DFT results

1. AlB2N3 in Fmm2: PBE0@PBE calculated direct gap E_g,dir 5.654 eV
2. CrAl3O6 in R3, at 3 GPa: DFT (PBE) (remark: doubtful: the k-points may have missed a band edge, or a crossing of bands) conduction-band effective mass 2.79 m_e
3. CsPbI3 in Amm2: DFT (PBEsol) crystallographic density D_x 5.093 g/cm3, ⟨d_NN⟩ 3.300 angstrom, lattice constant a 6.369 angstrom, b 12.15 angstrom, cell length c 12.15 angstrom, minimum distance from Pb to any other atom 3.150 angstrom
4. Ba3ZrTi2O9 in Cmmm, +1.5% uniaxial strain along [100]: DFT (PBE) volume 14 Å³/atom
5. AuInSe2 in I4/mcm: SCAN (remark: doubtful) density of electronic states g(E) within roughly 0.2 eV on either side of the Fermi level 0.147 states/eV per atom
6. SnHgSe2, sheet: DFT (PBEsol) m_h* (harmonic average over directions) 0.725 m_e
7. MgZnTe2 in R3m: DFT (PBE) lowest zone-center optical phonon frequency (negative if imaginary) 40.20 1/cm
8. HfGeSiO6 in P2: DFT (PBEsol) (remark: doubtful: it includes the strain energy of another functional's geometry) ΔH_f -2.5 eV/atom
9. BaCaZr2O6 in P4/mmm: DFT (PBEsol) ΔH_f -3.3 eV/atom
10. γ-CuTi-type TiAg, +1.5% uniaxial strain along [100]: EAM (force field) volume 18 Å³/atom; vs measured: unstrained TiAg (P4/mmm): volume = 17.17 Å³/atom (diffraction)
11. Nb2MoVO8 in Pm: revTPSS calculated E_gap 0.0 eV
12. VNbO4 in P-4m2: DFT (PBE) density of electronic states g(E) within roughly 0.2 eV on either side of the Fermi level 0.237 states/eV per atom, spin polarization P close to the Fermi level 82.31 %
13. Cd4SeSTe2 in Pm, -1.2% biaxial strain in the (001) plane: LAK calculated E_gap 0.7 eV
14. 3R-tungsten diselenide, at 2 GPa: PBE+D3(BJ) lattice constant a 3.263 angstrom, cell length c 18.68 angstrom, crystallographic density D_x 9.883 g/cm3, ⟨d_NN⟩ 2.526 angstrom, minimum first-shell distance around Se 2.526 angstrom, longest Se–X distance (X = first-shell neighbor) 2.528 angstrom; vs measured: WSe2 (2H, P63/mmc) at ambient pressure: density = 9.4 g/cm³
15. Na2CuCl3 in P-3m1, at 3 GPa: WC volume 18 Å³/atom
16. ScCl (scandium monochloride) in R-3m: vdW-DF-C09 density of electronic states g(E) within roughly 0.2 eV on either side of the Fermi level 1.720 states/eV per atom, average electron speed at the Fermi level 0.946 10⁵ m/s
17. LaBiAl2O6 in I-42m: HSE06@PBE calculated E_gap 4.0 eV
18. Ag3In3BiSb in Pm: DFT (PBE) volume 25 Å³/atom
19. Ga3AlN2P2 in Cmm2, +1.2% biaxial strain in the (001) plane: MACE-MPA-0 (machine-learned potential) (remark: without LO-TO splitting) highest phonon wavenumber at q = 0 (without LO–TO splitting) 439 1/cm
20. SiGe5N8 in R-3m: SevenNet-l3i5 (machine-learned potential) G_VRH 151.6 GPa, E_Hill 373.0 GPa, C11 456.5 GPa, C12 136.1 GPa, C13 102.6 GPa, C33 479.6 GPa
21. NiFe in P-6m2: DFT (PBEsol) density of electronic states g(E) within roughly 0.2 eV on either side of the Fermi level 0.945 states/eV per atom, average electron speed at the Fermi level 3.160 10⁵ m/s, spin polarization P close to the Fermi level -42.14 %, maximum site-projected spin moment 2.337 μB, polarization-averaged intraband plasma energy 5.660 eV, Drude plasma frequency for light polarized in the basal plane 5.890 eV; vs measured: Fe0.5Ni0.5 (alloy, Fm-3m): ordered moment = 2.6 μB (for Fe, neutron diffraction and magnetometry)
22. TaNb2P3 in P-6m2: DFT (PBE) lowest zone-center optical phonon frequency (negative if imaginary) 141.4 1/cm
23. IrNi3Ge2Si2 in Pm, +3% biaxial strain in the (001) plane: DFT (LDA) volume 13 Å³/atom
24. Ga3PAs2 in P3m1: DFT (PBEsol) m_h* (harmonic average over directions) 0.079 m_e
25. LaScHf2O7 in C2/c, C2 order with 33% unlike pairs: DFT (PBEsol) crystallographic density D_x 6.202 g/cm3, ⟨d_NN⟩ 2.005 angstrom, lattice constant a 11.95 angstrom, b 9.324 angstrom, cell length c 6.871 angstrom, β (conventional cell) 114.0 degrees
26. ScGaB2N4 in P-42m: DFT (PBEsol) lowest zone-center optical phonon frequency (negative if imaginary) 206.2 1/cm, average ε_∞ 7.024, mean long-wavelength refractive index 2.650, refractive index difference n_e − n_o 0.275
27. Mn2Ta2O7 in Fd-3m, spins ferromagnetic: DFT (PBEsol) maximum site-projected spin moment 4.676 μB
28. Nb2O5 in Pbam: DFT (PBEsol) E − E(I4/mmm) -65.32 meV atom⁻¹
29. Ag7In5 in Imm2, +1.6% uniaxial strain along [100]: PET-OMat-S (machine-learned potential) volume 21 Å³/atom
30. CdSb (cadmium antimonide) in Pbca: PET-OMAD-S (machine-learned potential) volume 28 Å³/atom; vs measured: volume = 28.46 Å³/atom (diffraction)
31. MnPtS4 in P2/m, on the lattice of TiPtS4: rev-vdW-DF2 maximum site-projected spin moment 2.882 μB
32. Ga2PAs in P3m1, +0.8% biaxial strain in the (0001) plane: MACE-MPA-0+D3(BJ) (machine-learned potential) (remark: without LO-TO splitting) highest phonon wavenumber at q = 0 (without LO–TO splitting) 335 1/cm